Simulation summary

Compound, Symmetry, System, Functional, Remark, Result, lab value
TaWMo2, #225, -, WC, -, calculated E_gap 0.0 eV, -
MgZnO2, P4/mmm, -1.2% biaxial strain in the (001) plane, PBE, doubtful, directionally averaged hole effective mass (harmonic mean) 0.945 mₑ, -
RbLiS, P4/nmm, -, PBEsol, -, Debye temperature (elastic) 274.6 K, -
Y2C, #166, +3% [0001] uniaxial strain, PBE, -, mean atomic volume 24 Å³ per atom, unstrained Y2C (R-3m): volume = 22.71 Å³/atom (diffraction)
InAlO3, R3m, -2.4% biaxial strain in the (0001) plane, PW91, -, electron effective mass 0.26 mₑ, -
bromellite (BeO), -, -, revPBE, -, mean atomic volume 7 Å³ per atom, volume = 6.90 Å³/atom (diffraction)
HfSiC2, #156, -, MACE-MPA-0 (machine-learned potential), doubtful: it relaxed to a cell whose proportions differ from the given one's by over 8%; without LO-TO splitting, maximum zone-center phonon frequency (no LO-TO splitting) 638 cm^-1, -
RhNiTi2, P4/mmm, -, PBEsol, -, Debye temperature (elastic) 355.8 K, -
D022 TiAl3, #139, -, r²SCAN, doubtful, unscreened plasma energy averaged over polarisation directions 4.414 eV; intraband plasma energy for polarisation parallel to the basal plane 4.546 eV; unscreened plasma frequency along c 4.135 eV; ρλ figure of merit for c-axis transport 15.13 10⁻¹⁶ Ω m², -
RbBr, #225, lattice parameters set to RbCl values, PBE0@PBE, -, calculated lowest direct bandgap 6.644 eV, "unstrained RbBr (rocksalt, Fm-3m): band gap = 7.4 eV"
LiZnP, F-43m, at 6 GPa, PET-OMAD-S (machine-learned potential), -, longitudinal wave velocity of the polycrystalline aggregate 6.523 km s⁻¹; isotropic aggregate VS 3.885 km s⁻¹; Debye temperature (elastic) 530.2 K, -
fluorite-type NiSi2, -, "+1.5% shear, axes [001] and [110]", PET-OMAD-S (machine-learned potential), -, min. optical phonon freq. at Γ (imag. as negative) 307.0 cm^-1, -
α-LiFeO2-type LiInO2, -, -, r2SCAN+rVV10, -, calculated E_gap 2.5 eV, "band gap = 4.0 eV (tetragonal, powder, UV-vis diffuse reflectance)"
zinc-blende CdSe, #216, -, SCAN, -, total energy per atom referenced to the wurtzite (B4) structure -0.37 meV atom⁻¹, -
Hf2Ge, I4/mcm, -, PBE, -, mean atomic volume 20 Å³ per atom, -
w-BN, P63mc, -3.6% biaxial strain in the (10-10) plane, HSE06@PBE, -, calculated E_gap 6.4 eV, "unstrained BN (hexagonal, P63/mmc): band gap = 6.0 eV (direct)"
B2 TiRu, Pm-3m, -, optB88-vdW, -, mean atomic volume 15 Å³ per atom, volume = 14.42 Å³/atom (diffraction)
Li2CuSb, #194, -, PET-OMAD-S (machine-learned potential), without LO-TO splitting, maximum zone-center phonon frequency (no LO-TO splitting) 388 cm^-1, -
YGaN2, #156, "biaxial ε∥ = -0.75%, (11-20) plane", LDA, -, mean atomic volume 14 Å³ per atom, -
LiF, -, -, PBEsol, doubtful, directionally averaged hole effective mass (harmonic mean) 2.296 mₑ, -
maldonite (Au2Bi), -, under 4 GPa pressure, PBEsol, -, mean density of states in a window of roughly ±0.2 eV centred on EF 0.222 states/eV per atom; G_VRH 34.07 GPa; Hill Young's modulus EH 94.75 GPa; stiffness matrix element C11 180.4 GPa; stiffness matrix element C12 125.9 GPa; stiffness matrix element C44 39.58 GPa, -
Pd2CuIn, P-6m2, -, r²SCAN, -, in-plane ρ0 × λ (⊥ c) 10.78 10⁻¹⁶ Ω m²; ρλ figure of merit for c-axis transport 12.97 10⁻¹⁶ Ω m², -
HfZr3N4, I4/mmm, -, MACE-MPA-0 (machine-learned potential), -, mean atomic volume 12 Å³ per atom, -
zircon-type LuPO4, #141, -, PET-OMAD-S (machine-learned potential), -, G_VRH 68.63 GPa; Hill Young's modulus EH 172.0 GPa; stiffness matrix element C11 211.1 GPa; stiffness matrix element C12 54.47 GPa; stiffness matrix element C13 60.14 GPa; stiffness matrix element C33 284.0 GPa, "shear modulus = 73.3 GPa (Hill average of elastic constants measured by Brillouin scattering), Young's modulus = 192.1 GPa (Hill average of elastic constants measured by Brillouin scattering), C11 = 320 GPa (Brillouin scattering), C12 = 36 GPa (Brillouin scattering), C13 = 115 GPa (Brillouin scattering), C33 = 382 GPa (Brillouin scattering)"